Computed values

B4Co2MnMo3 [Pmm2, orthorhombic] by r2SCAN meta-GGA => volume 9.9 Å³ per atom
B2FeMoNb4 [I4/mcm, tetragonal] by r2SCAN meta-GGA => formation energy -0.38 eV per atom
N6NbTh2V [R3, rhombohedral] by r2SCAN meta-GGA => magnetic moment 0.00 μB per atom
In4SmTe5 [R-3m, rhombohedral] by r2SCAN meta-GGA => volume 32.6 Å³ per atom
lorandite (AsS2Tl) by r2SCAN meta-GGA => volume 27.1 Å³ per atom; vs lab value: volume 25.86 Å³/atom (diffraction)
Bi2CTi2Tl [P63/mmc, hexagonal] by r2SCAN meta-GGA => volume 21.7 Å³ per atom
cubic perovskite F3NiTl [Pm-3m, cubic], transition: Néel by r2SCAN+U fit to orders, mean field => mean-field Néel temperature by the fit to orders 224 K
GdIr4U [F-43m, cubic] by r2SCAN meta-GGA => largest atomic moment 7.18 μB, magnetisation 1.02 T, size of the spin polarisation at Fermi level 39 %, lead of parallel spins over the best other order 39 meV per magnetic atom
AgCrF5 [C2/c, monoclinic] by r2SCAN+U => formation energy -2.30 eV per atom
Ba2O6SbTl [I4/m, tetragonal] by r2SCAN meta-GGA => volume 14.9 Å³ per atom
ScMgNi4 [F-43m] by r2SCAN meta-GGA => bulk modulus 150 GPa
Br5Ir3Se2 [P3, trigonal] by r2SCAN+D4 => volume 24.5 Å³ per atom
Tl2MnF6 [Fm-3m] by r2SCAN+U => density 6.27 g/cm³, energy above competing phases -4 meV/atom
AsCl5 [Pmmn] by r2SCAN meta-GGA => magnetic moment 0.00 μB per atom
Ir3Ta2Zr3 [P63/mcm, hexagonal] by DFT (PBE) => magnetic moment 0.00 μB per atom
BiF6Li [R-3, rhombohedral] by r2SCAN meta-GGA => bulk modulus 20 GPa
BLi3O3 [Cc, monoclinic] by a learned potential, on a structure that the potential relaxed and DFT didn't => volume by a learned potential, on a structure that it relaxed and DFT didn't 8.35 Å³ per atom, formation energy by a learned potential, on a structure that it relaxed and DFT didn't -2.457 eV per atom, energy above rivals by a learned potential, on a structure that it relaxed and DFT didn't 82 meV per atom; vs lab value: BLi3O3 (P21/c): volume 8.74 Å³/atom (diffraction)
NaLa2TaO6 [P21/c] by r2SCAN meta-GGA => magnetic moment 0.00 μB per atom
K3NiO3 [C2/m, monoclinic], double counting: following, kelvin: 600 by PBEsol+DMFT at 600 K => magnetic ions' share of the states at the poorer edge of that gap 56 %
F6Na2Ni [P321, trigonal] by r2SCAN+U => density 3.10 g/cm³, energy above competing phases -90 meV/atom
Ba2O6TiV [P4/mmm, tetragonal] by r2SCAN meta-GGA => largest atomic moment 0.84 μB, magnetisation 0.00 T, size of the spin polarisation at Fermi level 0.0 %, lead of parallel spins over the best other order -8 meV per magnetic atom
AlGaTe4Zn [I-4, tetragonal] by HSE06 hybrid DFT => calculated least direct gap 2.47 eV
FeO3V [R-3, rhombohedral] by r2SCAN+U => largest atomic moment 3.87 μB, magnetisation 0.69 T, lead of parallel spins over the best other order -181.7 meV per magnetic atom; vs lab value: FeO3V (phase not stated): saturation moment per atom 0.03 μB (4.2 K, at 11 kG, weak net moment, vibrating coil magnetometer)
Cl6LiTi2 [P-1, triclinic] by r2SCAN+U+rVV10 => energy above competing phases 37 meV/atom